Crystal; Space group; experiment; Method; Remark; Result
orthorhombic DyFe₄Si₂; No. 58; -; DFT (r2SCAN); 4f moments left out; "largest local moment 2.57 μ_B; magnetization 1.08 T; magnitude of the spin polarization at the Fermi level 26 %; energy gain of the FM state over the most stable alternative spin configuration 6 meV per magnetic atom"
monoclinic CoSiTi₂VZn; No. 11; -; DFT (r2SCAN); -; "ρ 6.01 g/cm^3; energy above the lowest-energy combination of other phases 181 meV per atom; atomisation energy per atom 4.50 eV/atom; N(E_F) 0.68 per eV per atom"
monoclinic Fe₂NiO₆Si; No. 14; -; r²SCAN+U; -; volume 11.0 Å³/atom
BiNbO4; Cc; BiNbO4 (P-1): volume = 13.55 Å³/atom (diffraction); DFT (r2SCAN); -; volume 19.9 Å³/atom
tetragonal AlLiMg₂Te₄; No. 121; -; the Wannier-Mott model (on r²SCAN's masses and permittivity); by the Wannier-Mott model; calculated exciton binding energy included in the optical gap 0.11 eV
monoclinic Cu₂O₄Ti; No. 14; -; DFT (r2SCAN); -; "largest local moment 0.57 μ_B; magnetization 0.00 T; energy gain of the FM state over the most stable alternative spin configuration -71.1 meV per magnetic atom"
rhombohedral O₁₈S₆; No. 148; -; r²SCAN+D4; -; "elastic shear modulus 7 GPa; modulus of elasticity in tension 17 GPa"
Ti3Cu3Sb4; P3m1; -; r²SCAN+rVV10; -; volume 19.5 Å³/atom
cubic F₆GeTi; No. 198; -; DFT (r2SCAN); -; volume 16.5 Å³/atom
K3LiGe2Si2; Pnma; -; hybrid DFT (HSE06); -; calculated bandgap 1.95 eV
CsVS2; I4122; -; r²SCAN+rVV10; -; heat of formation -1.09 eV/atom
Sn2GeO4; P21/c; -; r²SCAN+rVV10; -; calculated bandgap 1.98 eV
monoclinic CoInLaO₅; No. 14; -; r²SCAN+U; -; "largest local moment 2.94 μ_B; magnetization 0.00 T; energy gain of the FM state over the most stable alternative spin configuration -29 meV per magnetic atom"
La2MoO6; Ccce; La2MoO6 (I-42m): band gap = 3.65 eV (powder, absorption edge from reflection spectrum); hybrid DFT (HSE06); -; "calculated smallest direct gap 4.12 eV; calculated band gap in the presence of spin-orbit coupling 3.99 eV"
Y2MnBBi; C2/m; -; r²SCAN+rVV10; -; volume 21.1 Å³/atom
monoclinic Ge₂O₅W; No. 9; -; DFT (r2SCAN); -; volume 14.2 Å³/atom